Computed values

Q: What does r²SCAN+D3(BJ)+SOC give for orthorhombic In2O12W3 (space group Pbcn, no. 60)?
A: The cell volume per atom is 18 Å3/atom.
Experimentally, In2O12W3 (Pbcn) has a volume of 18.38 Å³/atom (diffraction).

Q: What does r²SCAN+D3(BJ) give for trigonal Al2GeO6Zn (space group P-3m1, no. 164)?
A: The cell volume per atom is 10 Å3/atom.

Task: estimate the PBEsol result for La2Pd4Ga3Si (space group P-4m2).
Answer: cell volume per atom 19 Å3/atom

Q: What does optB88-vdW give for tetragonal FeLaSi (space group P4/nmm, no. 129) (-1.5% biaxial strain parallel to (100))?
A: The cell volume per atom is 20 Å3/atom.

Task: estimate the rev-vdW-DF2 result for orthorhombic ClGaSe (space group Pmmn, no. 59).
Answer: cell volume per atom 23 Å3/atom

Q: What does PET-OMat-S (machine-learned potential) give for cubic Hf3N4 (space group I-43d)?
A: The cell volume per atom is 11 Å3/atom.
Experiment gives Hf3N4 (I-43d) a volume of 10.75 Å³/atom (diffraction).

Q: What does PET-OMat-S (machine-learned potential) give for orthorhombic Ge2NiSi2Zr3 (space group Pmm2, no. 25) (under 15 GPa pressure)?
A: The cell volume per atom is 16 Å3/atom.

Task: estimate the MACE-MPA-0 (machine-learned potential) result for tetragonal CoGa5Lu (space group P4/mmm, no. 123) (+1.6% axial strain in the [110] direction).
Answer: cell volume per atom 17 Å3/atom

Q: What does PBEsol give for CaIrO3 (space group P6322) (+1.5% biaxial strain in the (0001) plane)?
A: The cell volume per atom is 14 Å3/atom.
As measured, unstrained CaIrO3 (Cmcm) has a volume of 11.34 Å³/atom (diffraction).

Task: estimate the PET-OMAD-S (machine-learned potential) result for hexagonal AsCsNaRb (space group P6_3mc, no. 186) (under 4 GPa pressure).
Answer: cell volume per atom 30 Å3/atom

Q: What does PET-OMat-S (machine-learned potential) give for tetragonal HfN8Si5 (space group I-4, no. 82) (+3% biaxial strain parallel to (001))?
A: The cell volume per atom is 11 Å3/atom.

Task: estimate the MACE-MPA-0 (machine-learned potential) result for TlFeSe2 (space group C2/m) (-2% uniaxial strain along [010]) (remark: not the ground state).
Answer: cell volume per atom 25 Å3/atom
As measured, unstrained TlFeSe2 (C2/m) has a volume of 25.75 Å³/atom (diffraction).

Task: estimate the r²SCAN result for tetragonal P2PbPd7 (space group I4/mmm, no. 139) (-2.4% biaxial strain parallel to (001)).
Answer: cell volume per atom 16 Å3/atom

Task: estimate the PET-OMat-S (machine-learned potential) result for L12 Pd3Sn.
Answer: cell volume per atom 16 Å3/atom
Experiment gives it a volume of 15.71 Å³/atom (diffraction).

Q: What does PBEsol give for orthorhombic FeMo6Nb8Ni (space group Fmmm, no. 69) (under 12 GPa pressure)?
A: The cell volume per atom is 15 Å3/atom.

Q: What does PBEsol give for SnGePb4 (space group P3m1)?
A: The cell volume per atom is 37 Å3/atom.